{"formula": "rhombohedral TiSiC2", "sg": "R3m", "xc": "SevenNet-0 (machine-learned potential)", "remark": "doubtful: it relaxed to a cell whose proportions differ from the given one's by over 8%; without LO-TO splitting", "highest phonon wavenumber at q = 0 (without LO–TO splitting) [cm⁻¹]": 1497}
{"formula": "monoclinic Au-Cu-Al compound AuCuAl2", "sg": "P2/m", "xc": "DFT (PBEsol)", "remark": "without LO-TO splitting", "highest phonon wavenumber at q = 0 (without LO–TO splitting) [cm⁻¹]": 361}
{"formula": "rhombohedral magnesium zinc oxide MgZnO2", "sg": "R-3m", "case": "+1.6% uniaxial strain along [1-100], other dimensions held", "xc": "DFT (PBEsol)", "remark": "without LO-TO splitting", "highest phonon wavenumber at q = 0 (without LO–TO splitting) [cm⁻¹]": 524}
{"formula": "CdZnSe2", "sg": "R3m", "case": "on the lattice of MgZnSe2", "xc": "DFT (PBE)", "remark": "without LO-TO splitting", "highest phonon wavenumber at q = 0 (without LO–TO splitting) [cm⁻¹]": 217}
{"formula": "cubic scandium lead carbide Sc3PbC", "sg": "Pm-3m", "xc": "DFT-LDA", "remark": "without LO-TO splitting", "highest phonon wavenumber at q = 0 (without LO–TO splitting) [cm⁻¹]": 514}
{"formula": "γ-titanium aluminide", "sg": "P4/mmm", "xc": "PET-OMAD-S (machine-learned potential)", "remark": "without LO-TO splitting", "highest phonon wavenumber at q = 0 (without LO–TO splitting) [cm⁻¹]": 304}
{"formula": "trigonal gallium aluminum phosphide Ga2AlP3", "sg": "P3m1", "xc": "DFT (PBEsol)", "remark": "without LO-TO splitting", "highest phonon wavenumber at q = 0 (without LO–TO splitting) [cm⁻¹]": 439}
{"formula": "hexagonal Cu-Ag-Sn compound Cu2AgSn", "sg": "P-6m2", "xc": "PET-OMat-S (machine-learned potential)", "remark": "without LO-TO splitting", "highest phonon wavenumber at q = 0 (without LO–TO splitting) [cm⁻¹]": 229}
{"formula": "rhombohedral GeSi3", "sg": "R3m", "xc": "DFT (PBEsol)", "remark": "without LO-TO splitting", "highest phonon wavenumber at q = 0 (without LO–TO splitting) [cm⁻¹]": 491, "experiment": "Si0.75Ge0.25 (diamond-type random alloy, Fd-3m): highest zone-centre phonon = 502 cm⁻¹ (film, 300 K, Raman scattering)"}
{"formula": "layered LiRhO2", "case": "+1.6% uniaxial strain along [11-20]", "xc": "PET-OMat-S (machine-learned potential)", "remark": "without LO-TO splitting", "highest phonon wavenumber at q = 0 (without LO–TO splitting) [cm⁻¹]": 493}
{"formula": "rock-salt potassium fluoride", "xc": "DFT-LDA", "remark": "without LO-TO splitting", "highest phonon wavenumber at q = 0 (without LO–TO splitting) [cm⁻¹]": 214, "experiment": "highest zone-centre phonon = 185.8 cm⁻¹"}
{"formula": "L21 ScNi2Ga", "xc": "PET-OMAD-S (machine-learned potential)", "remark": "without LO-TO splitting", "highest phonon wavenumber at q = 0 (without LO–TO splitting) [cm⁻¹]": 274}